Simulation summary

tetragonal ordered Al0.25In0.25Ga0.5Sb (P-4m2, tetragonal) was studied in PBE, where its lattice constant a equals 4.474 Å, its lattice constant c equals 12.66 Å, its density equals 5.035 g/cm³, its mean distance to the nearest neighbour equals 2.723 Å, its shortest distance from Al to its first shell of neighbours equals 2.712 Å and its longest distance from Al to its first shell of neighbours equals 2.712 Å.

Within PBEsol, alpha-ditantalum carbide (P-3m1, trigonal) ((0001) plane strained biaxially by +1%) is found to have a lattice constant a of 3.129 Å, a lattice constant c of 4.897 Å, a density of 14.96 g/cm³, a mean distance to the nearest neighbour of 2.189 Å, a shortest distance from C to its first shell of neighbours of 2.189 Å and a longest distance from C to its first shell of neighbours of 2.189 Å. Measurements on unstrained Ta2C (P-3m1) find a density of 15.1 g/cm³ (298 K). Measurements on unstrained Ta2C (anti-CdI2 type, P-3m1) find a = 3.104, c = 4.939 Å (neutron powder diffraction).

Within PBE, monoclinic ordered Ni2In1.5Al1.5 (P2/m, monoclinic) is found to have a lattice constant a of 5.172 Å, a lattice constant b of 4.202 Å, a lattice constant c of 7.389 Å, a density of 6.828 g/cm³, a mean distance to the nearest neighbour of 2.480 Å and a β of the conventional cell of 90.31 °.

Within PBE, trigonal Si3CGe2 (P3m1, trigonal) is found to have a lattice constant a of 3.681 Å, a lattice constant c of 9.145 Å, a density of 3.738 g/cm³ and a mean distance to the nearest neighbour of 2.165 Å.

trigonal magnesium germanium nitride (P3m1, trigonal) was studied in PBE, where its lattice constant a equals 3.244 Å, its lattice constant c equals 5.409 Å, its density equals 4.209 g/cm³ and its mean distance to the nearest neighbour equals 1.893 Å. As measured, MgGeN2 (Pna21) has a density of 4.41 g/cm³ (X-ray density, X-ray powder diffraction).

Within PBEsol, Fe6PtCo (P4/mmm) (-3% biaxial strain in the (110) plane) is found to have a lattice constant a of 4.074 Å, a lattice constant c of 5.586 Å, a density of 10.58 g/cm³, a mean distance to the nearest neighbour of 2.449 Å, a shortest distance from Co to its first shell of neighbours of 2.429 Å and a longest distance from Co to its first shell of neighbours of 2.429 Å.

Within PBEsol, rhombohedral MgFeO3 (R-3, rhombohedral) is found to have a lattice constant a of 4.900 Å, a lattice constant c of 13.57 Å, a density of 4.525 g/cm³, a mean distance to the nearest neighbour of 1.896 Å, a shortest distance from Fe to its first shell of neighbours of 1.868 Å and a longest distance from Fe to its first shell of neighbours of 1.877 Å.

Within r2SCAN, W2MoGeSi5 (Cm) (+3% biaxial strain in the (001) plane) is found to have a lattice constant a of 8.107 Å, a lattice constant b of 4.704 Å, a lattice constant c of 7.902 Å, a density of 8.684 g/cm³, a mean distance to the nearest neighbour of 2.598 Å and a shortest distance from W to its first shell of neighbours of 2.569 Å.

monoclinic Bi7As3 (Cm, monoclinic) ((010) plane strained biaxially by -1%) was studied in PBE, where its lattice constant a equals 8.330 Å, its lattice constant b equals 4.364 Å, its lattice constant c equals 17.75 Å, its density equals 8.723 g/cm³, its mean distance to the nearest neighbour equals 2.869 Å and its shortest distance from Bi to its first shell of neighbours equals 2.809 Å.

Within PBEsol, RhIrO4 (Pmn21) (+0.75% uniaxial strain along [100]) is found to have a lattice constant a of 3.148 Å, a lattice constant b of 8.924 Å, a lattice constant c of 4.467 Å, a density of 9.503 g/cm³, a mean distance to the nearest neighbour of 1.943 Å and a shortest distance from Rh to its first shell of neighbours of 1.935 Å.

orthorhombic HfZrVN3 (Imm2, orthorhombic) ((001) plane strained biaxially by +1%) was studied in PBEsol, where its lattice constant a equals 3.148 Å, its lattice constant b equals 4.477 Å, its lattice constant c equals 9.245 Å, its density equals 9.246 g/cm³, its mean distance to the nearest neighbour equals 2.176 Å and its shortest distance from N to its first shell of neighbours equals 2.164 Å.

ZrTaNbN3 (Imm2) (-1.2% biaxial strain in the (001) plane) was studied in r2SCAN, where its lattice constant a equals 3.108 Å, its lattice constant b equals 4.388 Å, its lattice constant c equals 9.736 Å, its density equals 10.18 g/cm³, its mean distance to the nearest neighbour equals 2.183 Å and its shortest distance from N to its first shell of neighbours equals 2.150 Å.

Within PBEsol, monoclinic ordered InP0.375As0.25Sb0.375 (Pm, monoclinic) ((100) plane strained biaxially by +1.5%) is found to have a lattice constant a of 7.497 Å, a lattice constant b of 8.849 Å, a lattice constant c of 7.682 Å, a density of 5.286 g/cm³, a mean distance to the nearest neighbour of 2.629 Å and a shortest distance from In to its first shell of neighbours of 2.555 Å.

Within PBE, tetragonal BaTiO3 (P4mm) (-4.5% uniaxial strain along [001]) is found to have a lattice constant a of 4.037 Å, a lattice constant c of 4.037 Å, a density of 5.885 g/cm³, a mean distance to the nearest neighbour of 2.110 Å, a shortest distance from O to its first shell of neighbours of 1.848 Å and a longest distance from O to its first shell of neighbours of 2.022 Å. Experimentally, unstrained BaTiO3 (perovskite, P4mm) has a density of 6.02 g/cm³. Experimentally, unstrained BaTiO3 (tetragonal, P4mm) has a = 3.994, c = 4.038 Å (phase stable 263-397 K).

Within PBE, cubic sodium wolframate (Fd-3m, cubic) is found to have a lattice constant a of 9.250 Å, a density of 4.932 g/cm³, a mean distance to the nearest neighbour of 1.985 Å, a shortest distance from Na to its first shell of neighbours of 2.431 Å and a longest distance from Na to its first shell of neighbours of 2.431 Å. In the lab, it shows a = 9.122 Å (cubic spinel, ceramic, 300 K, powder XRD).

tetragonal Na2Ni4Zn2O7 (P4_2nm, tetragonal) was studied in PBE+U, where its lattice constant a equals 10.75 Å and its lattice constant c equals 3.085 Å.

Within r2SCAN, tetragonal RuIn3 (P4_2/mnm, tetragonal) (uniaxial strain ε = -3% along [001]) is found to have a lattice constant a of 7.097 Å, a lattice constant c of 7.087 Å, a density of 8.290 g/cm³, a mean distance to the nearest neighbour of 2.671 Å, a shortest distance from In to its first shell of neighbours of 2.668 Å and a longest distance from In to its first shell of neighbours of 2.768 Å. When unstrained RuIn3 (P42/mnm) is measured, a = 7.003, c = 7.247 Å (diffraction).

Within PBE, monoclinic ordered PtGe0.25Si0.75 (Pm, monoclinic) ((001) plane strained biaxially by +0.5%) is found to have a lattice constant a of 5.738 Å, a lattice constant b of 3.669 Å, a lattice constant c of 6.019 Å, a density of 12.28 g/cm³, a mean distance to the nearest neighbour of 2.448 Å and a shortest distance from Pt to its first shell of neighbours of 2.421 Å.

Within PBEsol, tetragonal RuCo2Si3 (P4/mmm, tetragonal) is found to have a lattice constant a of 2.859 Å, a lattice constant c of 8.134 Å, a density of 7.571 g/cm³ and a mean distance to the nearest neighbour of 2.418 Å.

Within PBEsol, monoclinic ordered Mg0.5Cd0.25Zn0.25O (Pm, monoclinic) ((001) plane strained biaxially by -0.8%) is found to have a lattice constant a of 5.284 Å, a lattice constant b of 3.298 Å, a lattice constant c of 5.869 Å, a density of 4.715 g/cm³, a mean distance to the nearest neighbour of 1.987 Å and a shortest distance from Zn to its first shell of neighbours of 1.960 Å.

monoclinic TiWO5 (Pm, monoclinic) (under an applied pressure of 2.5 GPa) was studied in PBEsol, where its lattice constant a equals 6.097 Å, its lattice constant b equals 3.696 Å, its lattice constant c equals 7.264 Å, its density equals 6.330 g/cm³, its mean distance to the nearest neighbour equals 1.858 Å and its shortest distance from W to its first shell of neighbours equals 1.777 Å.

Within PBE, trigonal ordered Ga0.5In0.5As0.5Sb0.5 (P3m1, trigonal) is found to have a lattice constant a of 4.385 Å, a lattice constant c of 21.52 Å, a density of 5.298 g/cm³, a mean distance to the nearest neighbour of 2.637 Å, a shortest distance from Sb to its first shell of neighbours of 2.680 Å and a longest distance from Sb to its first shell of neighbours of 2.870 Å.

rhombohedral ordered Sc0.5In0.5N (R-3m, rhombohedral) ((0001) plane strained biaxially by -1%) was studied in PBE, where its lattice constant a equals 3.253 Å, its lattice constant c equals 15.85 Å, its density equals 6.441 g/cm³, its mean distance to the nearest neighbour equals 2.277 Å, its shortest distance from In to its first shell of neighbours equals 2.337 Å and its longest distance from In to its first shell of neighbours equals 2.337 Å.

trigonal Ge2Si5C5 (P3m1, trigonal) was studied in r2SCAN+rVV10, where its lattice constant a equals 2.968 Å, its lattice constant c equals 19.63 Å, its density equals 3.835 g/cm³, its mean distance to the nearest neighbour equals 1.911 Å, its shortest distance from C to its first shell of neighbours equals 1.786 Å and its longest distance from C to its first shell of neighbours equals 2.062 Å.